First-principles data

r2SCAN predicts that monoclinic B2S3 (space group P21/c) has a length of lattice vector c of 19.062 Å. LDA predicts that potassium lead chloride (KPb2Cl5) (space group P21/c) has an ω_max(Γ) with LO-TO splitting of 232 cm⁻¹. Experiment gives MgCO3 (R-3c) a = 4.635, c = 15.034 Å (calcite type, 300 K, hexagonal setting, energy-dispersive powder XRD). revPBE+D3 predicts that magnesite (MgCO3) (space group R-3c) has a cell parameter a of 4.673 Å and a length of lattice vector c of 15.041 Å. Experimentally, ZnSeO3 (Pbca) has a = 6.225, b = 11.976, c = 7.188 Å (diffraction, on the paper's own axes). RPBE gives zinc selenite (ZnSeO3) (space group Pbca) (remark: it relaxed far from the starting structure) a cell parameter a of 7.660 Å, a lattice parameter b of 11.609 Å and a length of lattice vector c of 7.966 Å.